Calculated properties

r2SCAN+U run on uvarovite (Cr2Ca3Si3O12) finished: mean linear CTE at room temperature = 6.8 ppm/°C, mean CLTE, 300 K to 1000 K = 8.4 ppm/°C, full-QHA average linear expansion coefficient α at room temperature = 7.0 ppm/°C, Gruneisen constant at room temperature = 1.23, (∂P/∂T)_V at room temperature = 3.2 MPa/K, volumetric expansion from zero-point vibrations relative to the static lattice = 0.81 % of volume; vs experiment: linear thermal expansion coefficient = 7.9 10⁻⁶/K (polycrystal, 300 K, zero-pressure value from P-V-T fit)
DFT (r2SCAN) run on Gd2TiO5 [Pnma] finished: mean linear CTE at room temperature = 7.4 ppm/°C, mean CLTE, 300 K to 1000 K = 8.5 ppm/°C, full-QHA average linear expansion coefficient α at room temperature = 7.6 ppm/°C, Gruneisen constant at room temperature = 1.31, (∂P/∂T)_V at room temperature = 3.1 MPa/K, volumetric expansion from zero-point vibrations relative to the static lattice = 0.62 % of volume
DFT (r2SCAN) run on tetragonal Nb3Si2 [P4/mbm] finished: mean linear CTE at room temperature = 6.5 ppm/°C, mean CLTE, 300 K to 1000 K = 7.2 ppm/°C, full-QHA average linear expansion coefficient α at room temperature = 6.7 ppm/°C, Gruneisen constant at room temperature = 1.68, (∂P/∂T)_V at room temperature = 3.9 MPa/K, volumetric expansion from zero-point vibrations relative to the static lattice = 0.39 % of volume
DFT (r2SCAN) run on kesterite ZnCu2GeS4 finished: mean linear CTE at room temperature = 10.0 ppm/°C, mean CLTE, 300 K to 1000 K = 11.0 ppm/°C, full-QHA average linear expansion coefficient α at room temperature = 10.5 ppm/°C, Gruneisen constant at room temperature = 1.21, (∂P/∂T)_V at room temperature = 2.4 MPa/K, volumetric expansion from zero-point vibrations relative to the static lattice = 0.62 % of volume
DFT (r2SCAN) run on hexagonal Ta5N6 [P63/mcm] finished: mean linear CTE at room temperature = 5.6 ppm/°C, mean CLTE, 300 K to 1000 K = 6.8 ppm/°C, full-QHA average linear expansion coefficient α at room temperature = 5.8 ppm/°C, Gruneisen constant at room temperature = 1.83, (∂P/∂T)_V at room temperature = 5.1 MPa/K, volumetric expansion from zero-point vibrations relative to the static lattice = 0.55 % of volume
DFT (r2SCAN) run on tetragonal Hf2ON2 [I4/mmm] finished: mean linear CTE at room temperature = 0.9 ppm/°C, mean CLTE, 300 K to 1000 K = 1.9 ppm/°C, full-QHA average linear expansion coefficient α at room temperature = 0.9 ppm/°C, Gruneisen constant at room temperature = 0.25, (∂P/∂T)_V at room temperature = 0.45 MPa/K, volumetric expansion from zero-point vibrations relative to the static lattice = 0.43 % of volume
DFT (r2SCAN) run on Nb2C [P-3m1] finished: mean linear CTE at room temperature = 4.6 ppm/°C, mean CLTE, 300 K to 1000 K = 5.3 ppm/°C, full-QHA average linear expansion coefficient α at room temperature = 4.7 ppm/°C, Gruneisen constant at room temperature = 1.35, (∂P/∂T)_V at room temperature = 3.2 MPa/K, volumetric expansion from zero-point vibrations relative to the static lattice = 0.40 % of volume; vs experiment: Nb2C (phase not stated): linear thermal expansion coefficient = 7 10⁻⁶/K (285 to 463 K)
DFT (r2SCAN) run on triclinic Hf3CeO8 [P1] finished: mean linear CTE at room temperature = 7.5 ppm/°C, mean CLTE, 300 K to 1000 K = 8.7 ppm/°C, full-QHA average linear expansion coefficient α at room temperature = 7.9 ppm/°C, Gruneisen constant at room temperature = 1.67, (∂P/∂T)_V at room temperature = 4.6 MPa/K, volumetric expansion from zero-point vibrations relative to the static lattice = 0.61 % of volume
DFT (r2SCAN) run on L21 AlFeCo2 finished: mean linear CTE at room temperature = 9.2 ppm/°C, mean CLTE, 300 K to 1000 K = 10.5 ppm/°C, full-QHA average linear expansion coefficient α at room temperature = 9.6 ppm/°C, thermal expansivity due to electrons = 0.3 ppm/°C, Gruneisen constant at room temperature = 1.66, (∂P/∂T)_V at room temperature = 5.3 MPa/K
r2SCAN+rVV10 run on chalcopyrite GaInSb2 finished: mean linear CTE at room temperature = 6.2 ppm/°C, mean CLTE, 300 K to 1000 K = 6.6 ppm/°C, full-QHA average linear expansion coefficient α at room temperature = 6.4 ppm/°C, Gruneisen constant at room temperature = 0.73, (∂P/∂T)_V at room temperature = 0.93 MPa/K, volumetric expansion from zero-point vibrations relative to the static lattice = 0.29 % of volume
DFT (r2SCAN) run on diamond cubic Si finished: mean linear CTE at room temperature = 2.9 ppm/°C, mean CLTE, 300 K to 1000 K = 3.9 ppm/°C, full-QHA average linear expansion coefficient α at room temperature = 2.9 ppm/°C, Gruneisen constant at room temperature = 0.50, (∂P/∂T)_V at room temperature = 0.82 MPa/K, volumetric expansion from zero-point vibrations relative to the static lattice = 0.48 % of volume; vs experiment: linear thermal expansion coefficient = 2.5 10⁻⁶/K (diamond cubic, 298 K), Grüneisen parameter = 0.44 (298 K, heat capacity taken from Debye model, expansion and bulk modulus)
r2SCAN+rVV10 run on mackinawite (FeS) finished: mean linear CTE at room temperature = 12.9 ppm/°C, full-QHA average linear expansion coefficient α at room temperature = 14.1 ppm/°C, Gruneisen constant at room temperature = 0.49, (∂P/∂T)_V at room temperature = 0.98 MPa/K, volumetric expansion from zero-point vibrations relative to the static lattice = 0.59 % of volume, volume V at room temperature = 18.62 Å3/atom; vs experiment: volume = 17.03 Å³/atom (298 K, diffraction); FeS (phase not stated): linear thermal expansion coefficient = 22.1 10⁻⁶/K (293 to 1273 K)